2H-MoTe₂ (P6₃/mmc, no. 194), +1.5% strain along [11-20], no Poisson relaxation / HSE / calculated E_g^dir 1.349 eV [lab value: MoTe2 (P63/mmc): smallest direct gap 1.06 eV (roughly, as the A exciton's energy, at an unstated temperature, by spectroscopic ellipsometry, on exfoliated multilayer flakes)]
AgIn₂ (I4/mmm, no. 139) / PET-MAD-S 1.6 (machine-learned potential) / heat of formation 0.00 eV atom⁻¹
NaLuS₂ (R-3m, no. 166) / GGA-PBEsol / minimum optical phonon frequency ω_min at the Γ point (imaginary modes negative) 121.6 cm⁻¹ / mean clamped-ion dielectric constant 5.509 / direction-averaged n(0) 2.347 / n_e − n_o -0.344
PbZrSe3 (R3m) / DFT-LDA / cell volume per atom 25.3 Å³/atom
Pt₂NiCu₉ (P4/mmm, no. 123), biaxial ε_∥ = -3%, (110) plane / GGA-PBE / calculated electronic band gap 0.00 eV
ZrSnS₄ (P2/m, no. 10) / PBE+D3(BJ) / heat of formation -1.03 eV atom⁻¹
CdTe (Fm-3m, no. 225), at the lattice parameters of SnTe / PET-OMAD-S (machine-learned potential) / G_VRH 15.10 GPa / Hill Young's modulus E_H 38.95 GPa / elastic stiffness constant C11 53.88 GPa / elastic stiffness constant C12 19.36 GPa / elastic stiffness constant C44 13.81 GPa / ν_VRH 0.290 [lab value: unstrained CdTe (F-43m): shear modulus 14.2 GPa, Poisson's ratio 0.4; unstrained CdTe (cubic, F-43m): Young's modulus 36.52 GPa]
SnHfS₄ (P-3m1, no. 164) / r2SCAN+rVV10 / hole effective mass m_h* harmonically averaged over directions 0.922 m₀
KLiTa₂O₆ (R3, no. 146) / MACE-MPA-0 (machine-learned potential) / heat of formation -2.80 eV atom⁻¹
Mn2B2C (Cmcm) / GGA-PBE / unit cell dimension a 3.243 Å / lattice parameter b 17.36 Å / cell length c 2.844 Å
KNiPS₄ (P4₂/mnm, no. 136), biaxial ε_∥ = +3%, (001) plane / GGA-PBEsol / cell volume per atom 27.0 Å³/atom
TiO₂ (P4₂/nmc, no. 137) / HSE / calculated electronic band gap 3.98 eV [lab value: TiO2 (anatase, I41/amd): band gap 3.26 eV]